Simulation summary

crystal; space group; system; method; remark; result; expt.
monoclinic As2 Cr1 Li1 O7; No. 5; -; r2SCAN; -; maximum site-projected spin moment 2.850 μ_B; -
M'-DyTaO4; -; (010) biaxial strain, ε = +1%; PBEsol; -; "maximum site-projected spin moment 4.843 μ_B; E_strain 2.346 meV atom⁻¹; average in-plane normal stress (+ tensile, − compressive) 3.267 GPa"; -
rhombohedral silver manganese chromium oxide Ag2MnCr3O8; No. 160; -; PBE+U; -; maximum site-projected spin moment 4.550 μ_B; -
Eu6Ag8Cu15; Fm-3m; -; PBE+U; -; maximum site-projected spin moment 6.790 μ_B; -
orthorhombic Gd-Co-Sn compound Gd2Co3Sn5; No. 72; -; PBE+U; -; maximum site-projected spin moment 6.930 μ_B; -
CaV4O9; P4/n; -; PBE+U; -; maximum site-projected spin moment 1.070 μ_B; -
R-phase BiFeO3; -; -; optB86b-vdW; -; maximum site-projected spin moment 3.667 μ_B; ordered moment = 4.11 μB (rhombohedrally distorted perovskite, single crystal, for Fe)
tetragonal hafnium molybdenum oxide HfMoO4; No. 123; -; r2SCAN; not the ground state; maximum site-projected spin moment 1.777 μ_B; -
tetragonal Ba2CoSi2O7; -; +3% [110]/[001] shear strain; PBEsol; -; "maximum site-projected spin moment 2.541 μ_B; E_strain 1.786 meV atom⁻¹; shear stress σs 1.256 GPa"; -
tetragonal lead titanium tantalum oxide Pb2TiTaO6; No. 123; +1.6% [110] uniaxial strain; LDA; doubtful; maximum site-projected spin moment 0.000 μ_B; -
EuOs4P12; Im-3; -; PBE+U; -; maximum site-projected spin moment 6.610 μ_B; -
Ru5Co4Ni; P4/mmm; on the lattice of Fe5Co4Ni; PBEsol; -; maximum site-projected spin moment 1.128 μ_B; -
monoclinic sodium iron oxide NaFeO2; No. 12; (001) biaxial strain, ε = +1.5%; PBE; -; "maximum site-projected spin moment 3.813 μ_B; E_strain 3.880 meV atom⁻¹; average in-plane normal stress (+ tensile, − compressive) 4.012 GPa"; unstrained NaFeO2 (β, Pna21): ordered moment = 4.2 μB (for Fe, 290 K)
orthorhombic titanium niobium vanadium oxide Ti2NbVO8; No. 35; +1.2% [010] uniaxial strain; PBE; -; "maximum site-projected spin moment 1.253 μ_B; E_strain 1.330 meV atom⁻¹; uniaxial stress σ (positive in tension) 3.178 GPa"; -
orthorhombic Co1 Ge1 Mg1 O4; No. 74; (010) plane strained biaxially by +1%, remaining dimensions unchanged; PBEsol; -; "maximum site-projected spin moment 2.322 μ_B; E_strain 2.470 meV atom⁻¹; average in-plane normal stress (+ tensile, − compressive) 3.816 GPa"; -
Fe2NiO3; C2/m; -; PBE+U; -; maximum site-projected spin moment 3.700 μ_B; -
monoclinic scandium gold iron oxide ScAu2FeO4; No. 12; (001) biaxial strain, ε = -0.5%; vdW-DF-cx; -; maximum site-projected spin moment 3.832 μ_B; -
calcite-type NiCO3; -; -; LDA; not the ground state; maximum site-projected spin moment 1.574 μ_B; ordered moment = 1.9 μB (for Ni, at 4.5 K, by neutron diffraction, on a powder)
rhombohedral calcium manganese platinum oxide Ca3MnPtO6; No. 167; -; PBE+U; -; maximum site-projected spin moment 4.570 μ_B; -
monoclinic calcium manganese oxide CaMn5O8; No. 5; -; PBE+U; -; maximum site-projected spin moment 4.570 μ_B; -
cubic vanadium selenide VSe; No. 225; initial structure: rock salt; SCAN; not the ground state; maximum site-projected spin moment 2.649 μ_B; -
orthorhombic potassium barium iron arsenide KBaFe4As4; No. 65; -; PBE; -; maximum site-projected spin moment 1.750 μ_B; -
hexagonal manganese telluride MnTe; No. 194; -1% [11-20] uniaxial strain; PBEsol; not the ground state; "maximum site-projected spin moment 3.472 μ_B; E_strain 0.419 meV atom⁻¹; uniaxial stress σ (positive in tension) -0.584 GPa"; MnTe (P63/mmc): ordered moment = 4.62 μB (for Mn, at 2 K, by neutron diffraction, on a single crystal)
rhombohedral manganese oxide MnO; No. 166; -; HSE06; -; maximum site-projected spin moment 4.258 μ_B; ordered moment = 4.61 μB (for Mn, 2 K, neutron powder diffraction)
Cs2Rb6VO6; P63cm; -; PBE+U; -; maximum site-projected spin moment 0.000 μ_B; -
tetragonal barium manganese antimonide BaMnSb2; No. 139; uniaxial [001] strain of +1.5%, laterally clamped; PBEsol; -; "maximum site-projected spin moment 3.634 μ_B; E_strain 1.205 meV atom⁻¹; uniaxial stress σ (positive in tension) 0.888 GPa"; BaMnSb2 (I4/mmm): ordered moment = 3.95 μB (for Mn, at 4 K, by neutron diffraction, on a single crystal)
ilmenite-type MnSnO3; -; (0001) biaxial strain, ε = +3%; PBEsol; -; "maximum site-projected spin moment 4.036 μ_B; E_strain 19.33 meV atom⁻¹; average in-plane normal stress (+ tensile, − compressive) 8.540 GPa"; -
monoclinic Cl1 Fe1 O1; No. 13; -; rVV10; -; maximum site-projected spin moment 3.323 μ_B; -
Li4VH4; I4/m; -; PBEsol; not the ground state; maximum site-projected spin moment 2.224 μ_B; -
trigonal potassium calcium chromium fluoride KCaCrF6; No. 150; -; r2SCAN; -; maximum site-projected spin moment 2.870 μ_B; -
ScCoBO4; Pmc21; -; r2SCAN; -; maximum site-projected spin moment 2.700 μ_B; -
σ-Ni2P2O7; P21/c; -; HSEsol; not the ground state; maximum site-projected spin moment 1.755 μ_B; -